First-principles data

GeMoO4 (space group P-1) / r²SCAN / total magnetic moment per atom 0.00 μB per atom
Rh2Li10H7 (space group P-3m1) / GGA-PBEsol / total magnetic moment per atom 0.00 μB per atom
GaVMn2 (space group Fm-3m) / r²SCAN / total magnetic moment per atom 1.11 μB per atom [measured: saturation moment per atom = 0.47 μB (polycrystal, 5 K, magnetometry)]
MgAl2TiO6 (space group R3) / r²SCAN / total magnetic moment per atom 0.00 μB per atom
Nb2VO7 (space group Cc) / r2SCAN+U+rVV10 (remark: the magnetic order is undecided) / total magnetic moment per atom 0.10 μB per atom
AlGaCuPN4 (space group Pc) / r²SCAN / total magnetic moment per atom 0.00 μB per atom
CoGa3 (space group P42/mnm) / r²SCAN / total magnetic moment per atom 0.00 μB per atom
HgBrF2 (space group P-3m1) / r²SCAN / total magnetic moment per atom 0.00 μB per atom